Calculated properties

Within r²SCAN, Sr4PdCu3 (Pmm2) is found to have a ΔEf of -0.2 eV atom⁻¹.
Within HSE06, kesterite Cu2ZnGeS4 is found to have a computed Eg^dir of 1.91 eV and a computed band gap with SOC of 1.90 eV. As measured, Cu2ZnGeS4 (I-4) has a band gap of 2.11 eV (10 K, optical transmission).
Within r²SCAN, Li3Mg5SnAs3 (R3m) is found to have a ΔEf of -0.7 eV atom⁻¹.
Within r2SCAN+rVV10, C2H9AsN4O4S (P-1) is found to have a computed Eg^dir of 3.77 eV.
Within r²SCAN, MgNi4Ag (F-43m) is found to have a logarithmic derivative of the magnetic moment with respect to volume of 1.83 and an incompressibility K of 150 GPa.
Mo4Cr2Al3C3 (C2/c) was studied in r²SCAN, where its magnetization M equals 0.3 μ_B/atom.
Within r2SCAN+rVV10, CuHgPaTe3 (P21/m) is found to have an occupation n_3d per Cu atom of 9.8, a band center ε_3d − E_VBM of occupied Cu states of -2.54 eV, an occupation n_5d per Hg atom of 10, a band center ε_5d − E_VBM of occupied Hg states of -5.51 eV, an occupation n_6d per Pa atom of 3.0 and an occupation n_5f per Pa atom of 1.6.
Within r²SCAN, NbPd2Pt9 (P4/mmm) is found to have an ε2^inter(3 eV) of 16 and an ε2^inter(5 eV) of 5.5.
Within r²SCAN, ZrMnB4 (Pbam) is found to have an average partial charge on zirconium by Bader partitioning of 1.84 e, an average partial charge on manganese by Bader partitioning of 0.65 e and an average partial charge on boron by Bader partitioning of -0.62 e.
Sr5(AsO4)3(O2) (P63/m) was studied in r²SCAN, where its Vzz at the As nucleus equals 0.91 ×10²¹ V/m², its η of the EFG at As equals 0.40, its modulus of the arsenic nuclear quadrupole coupling e²Qq/h equals 6.81 MHz and its highest nuclear quadrupole resonance frequency of arsenic equals 3.50 MHz.
ZrAgZnIn (Pmmm) was studied in r²SCAN, where its resistivity × MFP, worst axis equals 13.9 ×10⁻¹⁶ Ω m².
NaInUCl6 (P-31c) was studied in r2SCAN+U, where its convex hull distance ΔE_hull equals 58 meV per atom and its calculated density equals 3.34 g cm⁻³.
Within r²SCAN, La2Pd3AlSi4 (P-4m2) is found to have a CIELAB lightness of 74, an a* of -1, a b* (CIELAB color) of 2 and a C* (CIELAB color) of 2.
Within r²SCAN, ZrPd5Pt6 (Immm) is found to have an orbital-resolved DOS at EF for Zr 4d (eV⁻¹ per Zr atom) of 0.22, an orbital-resolved DOS at EF for Pd 4d (eV⁻¹ per Pd atom) of 1.11 and an orbital-resolved DOS at EF for Pt 5d (eV⁻¹ per Pt atom) of 1.15.
Within HSE06, C24H32N2NiO10 (P-1) is found to have a computed bandgap of 3.5 eV.
C15H15BrO3 (P21) was studied in r2SCAN+rVV10, where its nearest-neighbour C–H distance equals 1.08 Å, its nearest-neighbour C–O distance equals 1.21 Å, its minimum C–C interatomic distance equals 1.37 Å and its nearest-neighbour C–Br distance equals 1.90 Å.
Within r²SCAN, CuNi5Te8 (F-43m) is found to have a Re εr at 633 nm wavelength of -4.5 and an imaginary permittivity ε″ at 633 nm of 15.
Within r²SCAN, V2RuB2 (P4/mbm) is found to have a Re εr at 633 nm wavelength of 5.1 and an imaginary permittivity ε″ at 633 nm of 24.
Cs3Pa3ZrTe8 (R-3m) was studied in r2SCAN+rVV10, where its Vzz at the Cs nucleus equals -10.5 ×10²¹ V/m², its η of the EFG at Cs equals 0.41, its modulus of the cesium nuclear quadrupole coupling e²Qq/h equals 0.873 MHz, its highest nuclear quadrupole resonance frequency of cesium equals 0.184 MHz, its Vzz at the Zr nucleus equals -0.42 ×10²¹ V/m² and its η of the EFG at Zr equals 0.00.
Within r²SCAN, K2NaAgF6 (Fm-3m) is found to have a largest magnetic moment from the spin density integrated over an atomic sphere of 0.97 μB.
Within r2SCAN+rVV10, SrRh4Bi12 (Im-3) is found to have an average partial charge on strontium by Bader partitioning of 1.37 e, an average partial charge on rhodium by Bader partitioning of -0.59 e and an average partial charge on bismuth by Bader partitioning of 0.08 e.
Within r²SCAN, Li8HgAl2 (R-3m) is found to have a CIELAB lightness of 88, an a* of -2, a b* (CIELAB color) of 47 and a C* (CIELAB color) of 47.
Within r2SCAN with spin–orbit coupling, Mg7Si8O22(O2) (C2/m) is found to have a r²SCAN energy gap with spin-orbit interaction of 4.02 eV.
Within r²SCAN, Sc2Pd2BiSb (Pm) is found to have an occupation n_6p per Bi atom of 3.8, a band center ε_6p − E_VBM of occupied Bi states of -3.34 eV, an occupation n_5s per Sb atom of 1.6, a band center ε_5s − E_VBM of occupied Sb states of -10.29 eV, an occupation n_5p per Sb atom of 3.9 and a band center ε_5p − E_VBM of occupied Sb states of -3.53 eV.
Within r²SCAN, Ti2Au6Al (P42/mnm) is found to have a Re εr at 633 nm wavelength of 3.2 and an imaginary permittivity ε″ at 633 nm of 14.
NbNi9Si2 (P4/mmm) was studied in r²SCAN, where its C11 equals 349 GPa, its C12 equals 169 GPa, its C13 equals 188 GPa, its C33 equals 325 GPa, its C44 equals 139 GPa and its C66 equals 122 GPa.
Sr2SbH (P4/nmm) was studied in r2SCAN+rVV10 shifted to the HSE06 gap, where its ordinary index no at 589 nm (E ⊥ c) equals 3.27 and its real part of the refractive index for E ∥ c at 589 nm equals 3.25.
Mn2Fe3V(PO4)6 (R3) was studied in r2SCAN+U, where its occupation n_3p per P atom equals 1.0, its band center ε_3p − E_VBM of occupied P states equals -5.78 eV, its occupation n_2p per O atom equals 5.1 and its band center ε_2p − E_VBM of occupied O states equals -3.61 eV.
MgTiIrPt (F-43m) was studied in r²SCAN, where its nearest-neighbour Mg–Ir distance equals 2.70 Å, its nearest-neighbour Mg–Pt distance equals 2.70 Å and its nearest-neighbour Ti–Ir distance equals 2.70 Å.
Within r2SCAN+rVV10, RbCuScBr6 (P1) is found to have a magnetization M of 0.0 μ_B/atom.
Within r²SCAN, Zr2Co (C2/m) is found to have an ε2^inter(0.5 eV) of 82, an ε2^inter(0.75 eV) of 50, an ε2^inter(1 eV) of 42, an ε2^inter(1.25 eV) of 38, an ε2^inter(1.5 eV) of 32 and an ε2^inter(2 eV) of 26.
Sc5Cu4Au (P4/mmm) was studied in r²SCAN, where its mean atomic volume equals 17 Å^3/atom.